| Formula | Space group | Case | Theory | Remark | Result | measured |
|---|---|---|---|---|---|---|
| Mg2CdZn3O6 | P3m1 | - | MACE-MPA-0 (machine-learned potential) | - | modulus of rigidity (Hill average) 33.63 GPa; VRH Young's modulus 91.82 GPa; elastic stiffness coefficient c11 161.3 GPa; elastic stiffness coefficient c12 90.66 GPa; elastic stiffness coefficient c13 85.84 GPa; elastic stiffness coefficient c33 174.1 GPa | - |
| ordered SnTe0.5S0.5 | P4/mmm | in the Pb2TeS lattice | PET-OMat-S (machine-learned potential) | - | modulus of rigidity (Hill average) 18.83 GPa; VRH Young's modulus 46.11 GPa; elastic stiffness coefficient c11 52.49 GPa; elastic stiffness coefficient c12 26.88 GPa; elastic stiffness coefficient c13 4.48 GPa; elastic stiffness coefficient c33 74.25 GPa | - |
| B20 ruthenium monosilicide | - | - | DFT-PBE | - | modulus of rigidity (Hill average) 100.6 GPa; VRH Young's modulus 259.9 GPa; elastic stiffness coefficient c44 135.4 GPa; transverse sound velocity vt of the polycrystalline aggregate 3.528 km/s; Debye temperature from elastic constants 495.1 K | - |
| ZrPCl | P3m1 | - | DFT (LDA) | - | modulus of rigidity (Hill average) 23.48 GPa; VRH Young's modulus 57.88 GPa; elastic stiffness coefficient c11 117.0 GPa; elastic stiffness coefficient c12 24.65 GPa; elastic stiffness coefficient c13 10.10 GPa | - |
| ordered NaTa0.5Nb0.5O3 | Fm-3m | - | MACE-MPA-0 (machine-learned potential) | - | modulus of rigidity (Hill average) 99.45 GPa; VRH Young's modulus 252.5 GPa; elastic stiffness coefficient c11 393.8 GPa; elastic stiffness coefficient c12 76.89 GPa; elastic stiffness coefficient c44 72.14 GPa; Poisson's ratio νH in the Hill approximation 0.270 | - |
| CaBe2As2 | P-3m1 | - | MACE-MPA-0 (machine-learned potential) | - | modulus of rigidity (Hill average) 40.53 GPa; VRH Young's modulus 102.9 GPa; elastic stiffness coefficient c11 150.9 GPa; elastic stiffness coefficient c12 41.16 GPa; elastic stiffness coefficient c13 36.34 GPa; elastic stiffness coefficient c33 138.9 GPa | - |
| In3Na5O4 | Cmmm | - | MACE-MPA-0 (machine-learned potential) | - | modulus of rigidity (Hill average) 28.50 GPa; VRH Young's modulus 68.53 GPa; Poisson's ratio νH in the Hill approximation 0.202; aggregate compressional wave velocity VP 4.293 km/s; transverse sound velocity vt of the polycrystalline aggregate 2.623 km/s; Debye temperature from elastic constants 332.2 K | - |
| ordered Sn1.5Ge1.5N4 | Imm2 | - | MACE-MPA-0 (machine-learned potential) | - | modulus of rigidity (Hill average) 96.48 GPa; VRH Young's modulus 247.3 GPa; Poisson's ratio νH in the Hill approximation 0.282; empirical Vickers hardness estimate 14.57 GPa; aggregate compressional wave velocity VP 6.799 km/s; transverse sound velocity vt of the polycrystalline aggregate 3.748 km/s | - |
| wurtzite zinc sulfide | - | - | MACE-MPA-0 (machine-learned potential) | - | modulus of rigidity (Hill average) 30.85 GPa; VRH Young's modulus 80.44 GPa; elastic stiffness coefficient c11 113.4 GPa; elastic stiffness coefficient c12 54.41 GPa; elastic stiffness coefficient c13 37.47 GPa; elastic stiffness coefficient c33 129.9 GPa | shear modulus = 33.3 GPa (single crystal), Young's modulus = 87.3 GPa (single crystal), C11 = 131.2 GPa, C12 = 66.3 GPa, C13 = 45 GPa (single crystal, ultrasonic), C33 = 138 GPa (single crystal, ultrasonic) |
| GeCuPF | P4/mmm | - | PET-MAD-S 1.6 (machine-learned potential) | - | modulus of rigidity (Hill average) 43.92 GPa; VRH Young's modulus 113.2 GPa; elastic stiffness coefficient c11 125.9 GPa; elastic stiffness coefficient c12 40.95 GPa; elastic stiffness coefficient c13 57.61 GPa; elastic stiffness coefficient c33 312.3 GPa | - |
| ordered Cd0.5Zn0.5S | P3m1 | in the CdZnSe2 lattice | PBE+D3 | - | modulus of rigidity (Hill average) 21.64 GPa; VRH Young's modulus 52.95 GPa; elastic stiffness coefficient c11 59.75 GPa; elastic stiffness coefficient c12 18.83 GPa; elastic stiffness coefficient c13 13.35 GPa | - |
| wurtzite CdSe | P63mc | - | SevenNet-l3i5 (machine-learned potential) | - | modulus of rigidity (Hill average) 13.20 GPa; VRH Young's modulus 36.06 GPa; elastic stiffness coefficient c11 62.81 GPa; elastic stiffness coefficient c12 38.52 GPa; elastic stiffness coefficient c13 31.81 GPa; elastic stiffness coefficient c33 72.72 GPa | shear modulus = 15.3 GPa, Young's modulus = 50 GPa, C11 = 74.1 GPa (hexagonal, single crystal, constant electric field), C12 = 46.1 GPa, C13 = 39.3 GPa (at room temperature, on a single crystal), C33 = 83.6 GPa (single crystal, 298 K) |
| Cs4TiSnCl12 | P4/mmm | - | PET-MAD-S 1.6 (machine-learned potential) | - | modulus of rigidity (Hill average) 6.05 GPa; VRH Young's modulus 15.40 GPa; elastic stiffness coefficient c11 21.00 GPa; elastic stiffness coefficient c12 4.47 GPa; elastic stiffness coefficient c13 8.68 GPa; elastic stiffness coefficient c33 15.95 GPa | - |
| Si5CGe4 | Imm2 | - | DFT (LDA) | doubtful | modulus of rigidity (Hill average) 71.09 GPa; VRH Young's modulus 172.0 GPa; Poisson's ratio νH in the Hill approximation 0.210; empirical Vickers hardness estimate 10.73 GPa; aggregate compressional wave velocity VP 6.880 km/s; transverse sound velocity vt of the polycrystalline aggregate 4.169 km/s | - |
| rock-salt zinc oxide | Fm-3m | - | DFT (LDA) | - | modulus of rigidity (Hill average) 75.23 GPa; VRH Young's modulus 201.6 GPa; elastic stiffness coefficient c11 285.0 GPa; elastic stiffness coefficient c12 171.8 GPa; elastic stiffness coefficient c44 91.04 GPa | ZnO (P63mc): Young's modulus = 120 GPa (303 K); ZnO (wurtzite, P63mc): shear modulus = 43 GPa (single crystal, average computed from measured stiffnesses) |
| SrSc2TiO6 | Imm2 | - | rigid-ion Morse (force field) | - | modulus of rigidity (Hill average) 60.72 GPa; VRH Young's modulus 158.6 GPa; Poisson's ratio νH in the Hill approximation 0.306; aggregate compressional wave velocity VP 7.145 km/s; transverse sound velocity vt of the polycrystalline aggregate 3.775 km/s; Debye temperature from elastic constants 541.0 K | - |
| LiPdO6Cl | P312 | - | PET-OMAD-S (machine-learned potential) | - | modulus of rigidity (Hill average) 28.10 GPa; VRH Young's modulus 75.01 GPa; elastic stiffness coefficient c11 252.6 GPa; elastic stiffness coefficient c12 110.3 GPa; elastic stiffness coefficient c13 15.78 GPa; elastic stiffness coefficient c33 68.83 GPa | - |
| wurtzite aluminum nitride | - | - | SevenNet-l3i5 (machine-learned potential) | - | modulus of rigidity (Hill average) 114.8 GPa; VRH Young's modulus 288.7 GPa; elastic stiffness coefficient c11 366.0 GPa; elastic stiffness coefficient c12 139.6 GPa; elastic stiffness coefficient c13 106.2 GPa; elastic stiffness coefficient c33 347.6 GPa | shear modulus = 128 GPa (isotropic average), Young's modulus = 340 GPa (ceramic, 98% AlN), C11 = 410 GPa (wurtzite, 300 K), C12 = 140 GPa, C13 = 99 GPa, C33 = 395 GPa (wurtzite) |
| Mg2ZrO4 | Fd-3m | - | MACE-MPA-0 (machine-learned potential) | - | modulus of rigidity (Hill average) 53.04 GPa; VRH Young's modulus 140.2 GPa; elastic stiffness coefficient c11 182.5 GPa; elastic stiffness coefficient c12 105.3 GPa; elastic stiffness coefficient c44 65.64 GPa; Poisson's ratio νH in the Hill approximation 0.322 | - |
| IrCu4Al7 | Pmmm | - | MACE-MPA-0 (machine-learned potential) | - | modulus of rigidity (Hill average) 51.75 GPa; VRH Young's modulus 134.3 GPa | - |
| wurtzite zinc telluride | P63mc | - | DFT-PBE | - | modulus of rigidity (Hill average) 21.91 GPa; VRH Young's modulus 56.17 GPa; elastic stiffness coefficient c11 74.36 GPa; elastic stiffness coefficient c12 31.00 GPa; elastic stiffness coefficient c13 22.06 GPa | ZnTe (F-43m): shear modulus = 23.5 GPa, Young's modulus = 61 GPa (literature aggregate value) |
| SrPb3 | Pm-3m | - | MACE-MPA-0 (machine-learned potential) | - | modulus of rigidity (Hill average) 16.30 GPa; VRH Young's modulus 41.62 GPa; elastic stiffness coefficient c11 46.97 GPa; elastic stiffness coefficient c12 23.15 GPa; elastic stiffness coefficient c44 20.11 GPa; Poisson's ratio νH in the Hill approximation 0.277 | - |
| B2NP | P-6m2 | - | PBE+D3(BJ) | - | modulus of rigidity (Hill average) 44.63 GPa; VRH Young's modulus 115.0 GPa; elastic stiffness coefficient c11 445.4 GPa; elastic stiffness coefficient c12 231.7 GPa; elastic stiffness coefficient c13 -2.07 GPa; elastic stiffness coefficient c33 30.99 GPa | - |
| La2AuCoSb4 | P-4m2 | - | PET-OMat-S (machine-learned potential) | - | modulus of rigidity (Hill average) 29.02 GPa; VRH Young's modulus 75.49 GPa; elastic stiffness coefficient c11 104.2 GPa; elastic stiffness coefficient c12 40.62 GPa; elastic stiffness coefficient c13 50.30 GPa; elastic stiffness coefficient c33 79.39 GPa | - |
| Ge7SeTe6 | R3 | - | PET-MAD-S 1.6 (machine-learned potential) | - | modulus of rigidity (Hill average) 23.19 GPa; VRH Young's modulus 55.37 GPa; elastic stiffness coefficient c11 81.94 GPa; elastic stiffness coefficient c12 15.71 GPa; elastic stiffness coefficient c13 20.66 GPa; elastic stiffness coefficient c33 27.80 GPa | - |
| Al2NP | P-4m2 | - | MACE-MPA-0 (machine-learned potential) | - | modulus of rigidity (Hill average) 52.54 GPa; VRH Young's modulus 138.5 GPa; elastic stiffness coefficient c11 180.9 GPa; elastic stiffness coefficient c12 79.01 GPa; elastic stiffness coefficient c13 111.4 GPa; elastic stiffness coefficient c33 178.4 GPa | - |
| MnFeNi | P3m1 | - | MEAM (force field) | - | modulus of rigidity (Hill average) 55.29 GPa; VRH Young's modulus 149.1 GPa; elastic stiffness coefficient c11 262.3 GPa; elastic stiffness coefficient c12 126.8 GPa; elastic stiffness coefficient c13 109.4 GPa; elastic stiffness coefficient c33 264.0 GPa | MnFeNi (alloy, Fm-3m): shear modulus = 76.1 GPa (293 K) |
| CdMgSeTe | P4/mmm | - | PET-OMAD-S (machine-learned potential) | - | modulus of rigidity (Hill average) 28.96 GPa; VRH Young's modulus 74.92 GPa; elastic stiffness coefficient c11 97.98 GPa; elastic stiffness coefficient c12 54.12 GPa; elastic stiffness coefficient c13 32.46 GPa; elastic stiffness coefficient c33 111.2 GPa | - |
| ScY2N3 | P-3m1 | - | MACE-MPA-0 (machine-learned potential) | - | modulus of rigidity (Hill average) 133.1 GPa; VRH Young's modulus 318.1 GPa; elastic stiffness coefficient c11 346.9 GPa; elastic stiffness coefficient c12 85.94 GPa; elastic stiffness coefficient c13 81.82 GPa; elastic stiffness coefficient c33 369.3 GPa | - |
| ZrTa3Si4 | Pm | - | PET-OMat-S (machine-learned potential) | - | modulus of rigidity (Hill average) 101.9 GPa; VRH Young's modulus 258.6 GPa; Poisson's ratio νH in the Hill approximation 0.268; aggregate compressional wave velocity VP 5.746 km/s; transverse sound velocity vt of the polycrystalline aggregate 3.234 km/s; Debye temperature from elastic constants 426.1 K | - |
| Mn2Rh2SbBi3 | Pm | - | MACE-MPA-0 (machine-learned potential) | - | modulus of rigidity (Hill average) 33.36 GPa; VRH Young's modulus 87.27 GPa | - |
| Al3P2As | P-3m1 | - | GFN1-xTB (tight binding) | - | modulus of rigidity (Hill average) 39.65 GPa; VRH Young's modulus 103.4 GPa; elastic stiffness coefficient c11 137.8 GPa; elastic stiffness coefficient c12 58.24 GPa; elastic stiffness coefficient c13 67.49 GPa; elastic stiffness coefficient c33 125.9 GPa | - |